Compound  Symmetry  Case  Method  Remark  Net magnetic moment [μB/atom]  lab value
CoNi5Al2  I4/mmm  -  PBEsol  -  0.32  -
V4Pd3Pt  No. 42  on the lattice of Ti4Pd3Pt  AM05  -  0.22  -
ZrIrCo4  F-43m  -  HISS  -  1.18  -
Ta5Fe4Co  P4/mmm  -  PBEsol  -  0.51  -
La2NiFeSi4  No. 38  -  r2SCAN  -  0.25  -
Ca2SmIr  No. 63  -  PBEsol  -  1.50  -
Hf2CoPd3Ge3  No. 38  on the lattice of Ti2CoPd3Ge3  SOGGA  -  0.12  -
Mn3Co4Pt  No. 115  -  rev-vdW-DF2  -  0.31  -
Cr3Ni5  No. 65  -  optPBE-vdW  doubtful  0.27  -
La2NiGaO6  C2/m  spins alternating (110) planes  PBEsol  -  0.00  -
CoPt4Ge3  No. 139  -  PBEsol  -  0.00  -
TaFe3  No. 225  -  r2SCAN  -  1.44  -
ScAgCu2F8  No. 82  +3.6% biaxial strain in the (001) plane  PBE0  -  0.17  -
RbCoGaF6  No. 149  -  r2SCAN  -  0.33  -
MgMnTeO6  P312  at 2 GPa  PBEsol  not the ground state  0.33  -
MnH2  No. 60  on the lattice of MgH2  PBEsol  -  1.21  -
VTi3S4Te4  No. 156  on the lattice of VSn3S4Te4  PBEsol  -  0.10  -
Cu4ReTe3Se  No. 8  on the lattice of Cu4MnTe3Se  HSE06  -  0.33  -
Cr5Ir  No. 123  -  MS2  doubtful: the run may have ended in a false, metastable or unconverged electronic or spin state  0.48  -
Fe6Pd5Ni  No. 71  -  r2SCAN  -  1.75  -
Cs2RuF6  P-3m1  -  LDA  -  0.22  -
Cr4HfSe8  No. 164  -  PBEsol  -  0.85  -
CeSF  No. 194  -  PBEsol+SOC  -  0.30  -
CeRu2As2  I4/mmm  -  PBEsol  -  0.08  saturation moment per atom 0.234 μB (powder, in a saturating field, along c, 2 K, high-field magnetisation along the easy axis)